Task: estimate the HSE06 result for potassium silver selenide (KAg3Se2) (space group #12).
Answer: calculated least direct gap 1.24 eV

Q: What does HSE06 give for CaI2 (space group P-3m1)?
A: The calculated least direct gap is 5.28 eV.

Task: estimate the PBE result for orthorhombic ScLaO3.
Answer: calculated least direct gap 3.92 eV
Experiment gives it a band gap of 6.0 eV (onset of optical conductivity).

Task: estimate the r2SCAN+U result for potassium lithium titanium fluoride (KLiTiF6) (space group #129).
Answer: calculated least direct gap 5.30 eV

Q: What does r2SCAN+U give for epsilon-FeO(OH) (space group Pmn21)?
A: The calculated least direct gap is 2.20 eV.

Task: estimate the r2SCAN0 result for magnesium zirconium fluoride (MgZrF6) (space group #148).
Answer: calculated least direct gap 10.58 eV, density 3.06 g/cm³ and energy above competing phases -3 meV/atom

Task: estimate the HSE06 result for FeO2H2Cl (space group #113).
Answer: calculated least direct gap 3.62 eV

Task: estimate the HSE06 result for cesium bismuth fluoride (CsBi2F7) (space group #164).
Answer: calculated least direct gap 6.77 eV

Task: estimate the HSE06 result for ThLu2O4F2 (space group #164).
Answer: calculated least direct gap 6.62 eV

Task: estimate the HSE06 result for silver nickel fluoride (AgNiF4) (space group #14).
Answer: calculated least direct gap 2.45 eV and density 5.26 g/cm³

Task: estimate the r2SCAN+U result for sodium magnesium chromium fluoride (NaMgCrF6) (space group #5).
Answer: calculated least direct gap 4.00 eV

Q: What does r2SCAN give for GeO2 (space group #164)?
A: The calculated least direct gap is 4.37 eV.
As measured, GeO2 (rutile, P42/mnm) has a band gap of 4.68 eV (10 K, optical absorption).

Q: What does PBEsol give for ordered RbMg0.5Zn0.5Br3 (space group #83)?
A: The calculated least direct gap is 2.15 eV.

Q: What does r2SCAN0 give for elpasolite AlKCs2F6 (space group #225)?
A: The calculated least direct gap is 10.60 eV, the density is 4.31 g/cm³ and the energy above competing phases is -34 meV/atom.

Task: estimate the r2SCAN+rVV10 result for cesium aluminum fluoride (CsAl2F7) (space group #63).
Answer: calculated least direct gap 7.58 eV

Task: estimate the r2SCAN+rVV10 result for cesium lanthanum manganese selenide (CsLaMnSe3) (space group #63).
Answer: calculated least direct gap 2.08 eV